DFT results

r²SCAN gives Ca3Mo2O7 [Cmc21] a shear modulus of 67 GPa and a Young's modulus of 177 GPa. r2SCAN, against HSE06's band edges gives an interstitial hydrogen atom (Hᵢ) in silver tetracyanoborate [No. 215] a defect's donor level, below the conduction-band bottom of 3.90 eV, a defect's deepest level, from the nearer band edge of 2.08 eV, a defect's acceptor level, above the valence-band top of 4.18 eV and a formation energy of interstitial H⁺ at the valence-band top of -0.46 eV. r2SCANh gives PbZn₁₅Ti₁₆O₄₈ [No. 146] an energy of formation of -2.64 eV per atom. r2SCAN+rVV10 gives CuSn₂Sb₃ [No. 160] a bulk modulus of 65 GPa. r²SCAN predicts that LaRuIn₂ [No. 63] has a bulk modulus of 76 GPa. r²SCAN predicts that a (110)-oriented HgSnAs₂ surface [No. 122] (remark: on (110), C next to Sn, H to As) has a barrier to splitting gaseous CH4 in r2SCAN of 1.606 eV, a barrier to splitting adsorbed CH4 in r2SCAN of 1.69 eV, a transition-state energy for splitting CH4 in r2SCAN of 1.61 eV and an energy of CH4's fragments side by side in r2SCAN of -0.04 eV. RPA, on RPBE's structures gives the (001) surface of TaIr3Al2 [P4/mmm] an adsorption energy of CO in the RPA of -1.28 eV. r²SCAN predicts that magnesium sulfate [No. 63] has a volume of 11.0 Å³ per atom. When it is measured, the volume is 10.96 Å³/atom (4 K, diffraction). the study of adsorption in the RPA (on RPBE's orbitals and structures) predicts that a (112)-oriented LaTi₂Ir₂ surface [No. 139] has an energy of CO on one atom less that at its best other site, in the RPA of 0.44 eV. PBEsol predicts that a (121)-oriented trinickel boride surface [No. 62] (NM calculation) has a surface energy of 2.76 J/m². r²SCAN gives a (101̄4)-oriented Zr₅N₄ surface [No. 164] a surface energy of 1.74 J/m². HSE06+D3 gives Hg₂GeSe₄ [No. 82] an energy of formation of -0.32 eV per atom. r²SCAN predicts that RuRh₃₆Sn₂₃ [No. 146] has a volume of 17.7 Å³ per atom. the study of a defect (r2SCAN, against HSE06's band edges) gives Sc on Ti's site in Pb3ZrTi2O9 [Pmm2] a defect's formation energy in mid-gap, under the growth that favours it of -0.25 eV. r²SCAN gives a (101)-oriented Cu₈TiSn₃S₁₂ surface [No. 1] a surface energy of 0.41 J/m². r2SCAN+rVV10 gives PaMnSi₂ [No. 63] a net moment of 0.00 μB per atom. HSE06 predicts that ZnInGeSb₃ [No. 8] has a calculated band gap of 0.00 eV. r2SCAN+rVV10 predicts that BaNbO2N [P4/mmm] has a shear modulus of 128 GPa and a Young's modulus of 316 GPa. r2SCAN+rVV10 gives TaW₈ [No. 139] a net moment of 0.00 μB per atom. r²SCAN gives potassium metavanadate [No. 57] a volume of 15.7 Å³ per atom. Experiment gives it a volume of 15.87 Å³/atom (diffraction). r²SCAN predicts that MgPt₇ [No. 225] has a shear modulus of 73 GPa and a Young's modulus of 199 GPa. r²SCAN gives a (010)-oriented gallium niobate surface [No. 65] a surface energy of 0.46 J/m². r2SCAN+U predicts that orthorhombic perovskite CaCrO₃ has a largest atomic moment of 1.63 μB, a magnetisation of 0.00 T and a lead of parallel spins over the best other order of -16 meV per magnetic atom. When CaCrO3 (Pnma) is measured, the ordered moment is 1.09 μB (orthorhombic perovskite, for Cr). r2SCAN+rVV10 gives germanium ditelluride [No. 122] a density of 5.34 g/cm³, an energy above competing phases of 24 meV/atom and a cohesive energy of 3.02 eV/atom.